Crystal	Space group	System	Theory	Remark	Magnetization M [μB per atom]	experiment
CdI2-type FeBr<sub>2</sub>	-	uud state	HSE06 hybrid DFT	-	0.43	FeBr2 (P-3m1): saturation moment per atom 1.416 μB (in a saturating field, 4.2 K, magnetization above the metamagnetic transition at 3.15 T)
Mn<sub>2</sub>Co<sub>3</sub>Ga	P-3m1, trigonal	-	r2SCAN meta-GGA	-	1.36	-
Mn<sub>2</sub>CrSi	I4/mmm, tetragonal	-	DFT (PBEsol)	doubtful	0.28	-
MnZn<sub>4</sub>Sn	R3m, rhombohedral	fixed MnCu<sub>4</sub>Sn cell	BEEF-vdW	-	0.00	-
Co3PtCu3	Imm2	-	DFT-LDA	-	0.69	-
V<sub>3</sub>RhGaTe<sub>8</sub>	R3m, rhombohedral	-	r2SCAN meta-GGA	-	0.36	-
MnFeSe<sub>2</sub>F<sub>2</sub>	Pm, monoclinic	-	r2SCAN-L	-	1.22	-
TlCrIO<sub>6</sub>	C2, monoclinic	120° spin-spiral state	Hartree-Fock	-	0.00	-
anti-ThCr2Si2-type Gd<sub>2</sub>BiO<sub>2</sub>	-	-2% (001) biaxial strain	HSE12s	-	2.81	-
elpasolite Cs<sub>2</sub>KCoF<sub>6</sub>	-	-	DFT-LDA	-	0.40	-
CrPt<sub>2</sub>Al<sub>4</sub>	R-3m, rhombohedral	-	optB88-vdW	-	0.00	-
WFe<sub>3</sub>Ni<sub>4</sub>	I4/mmm, tetragonal	2 GPa	r2SCAN meta-GGA	-	1.15	-